Calculated properties

* CuV2S4 [Fd-3m]: LAK magnetization M 0.43 μ_B/atom
* eskolaite (chromium(III) oxide), at the r2SCAN+U geometry: r2SCAN+U with independent particles and G0W0's gap, at 589 nm index of refraction 2.51, birefringence δ 0.0521 [measured: refractive index = 2.551 (visible)]
* L10 platinum manganese: LAK spin moment at the Mn site 4.15 μ_B [measured: ordered moment = 4.3 μB (tetragonal, for Mn, 290 K)]
* NaBa4Sb3O12 [Im-3m]: HSE06 enthalpy of formation -2.17 eV per atom
* rutile magnesium fluoride: r2SCAN static dielectric constant 5.1 [measured: static permittivity = 5.1]
* Pb4(BO3)2(SO4) [P2_1/c]: vdW-DF-cx enthalpy of formation -1.71 eV per atom
* rutile-type manganese difluoride: PBEsol (remark: without LO-TO splitting) highest phonon wavenumber at q = 0 (without LO–TO splitting) 452 1/cm [measured: highest zone-centre phonon = 476 cm⁻¹ (polarized Raman scattering at room temperature)]
* chrysoberyl (beryllium aluminum oxide): vdW-DF-cx orientation-averaged shear modulus G 152 GPa, isotropic Young's modulus 372 GPa, polycrystalline Poisson's ratio ν 0.220, C11 416 GPa, C12 118 GPa, C13 105 GPa [measured: shear modulus = 160 GPa (single crystal, aggregate average of measured single-crystal elastic constants), Young's modulus = 446 GPa, Poisson's ratio = 0.3]
* Cs2W3O9(TeO3) [P6_3]: rVV10 orientation-averaged shear modulus G 31.6 GPa, isotropic Young's modulus 80.6 GPa, polycrystalline Poisson's ratio ν 0.277, C11 155 GPa, C12 60.5 GPa, C13 32.8 GPa
* ferberite (iron(II) tungstate), at the r2SCAN+U geometry: mTASK calculated minimum direct band gap 0.70 eV
* wurtzite beryllia [P6_3mc]: optB86b-vdW (remark: without LO-TO splitting) highest phonon wavenumber at q = 0 (without LO–TO splitting) 874 1/cm [measured: highest zone-centre phonon = 1097 cm⁻¹ (bromellite, Raman)]
* tetragonal lead(II,IV) oxide, with r2SCAN cell and atomic positions: HISS calculated band gap 2.49 eV [measured: band gap = 2.1 eV (n-type)]
* lithium cesium sulfate (CsLiSO4) [Pnma]: HSEsol unit-cell edge length a 8.629 Å, b-axis length 5.413 Å, lattice constant c 9.498 Å [measured: a = 8.82, b = 5.456, c = 9.456 Å (diffraction, on the paper's own axes)]
* mercury(I) fluoride (HgF) [I4/mmm]: vdW-DF3-opt2 mean atomic volume 18.8 A^3/atom [measured: volume = 18.25 Å³/atom (diffraction)]
* CsSmCdSe3 [Cmcm], structure from r2SCAN with the rVV10 vdW correction: r2SCAN+rVV10 with independent particles and HSE06's gap, where absorption reaches 1 per μm (remark: 4f levels left out) calculated optical gap E_opt 3.14 eV [measured: band gap = 2.45 eV (single crystal, (001) face)]
* copper(I) nitride (Cu3N) [Pm-3m]: r2SCAN (remark: from a repeat of the vibrations alone; the highest polar mode's) zone-centre transverse optical phonon frequency 666 1/cm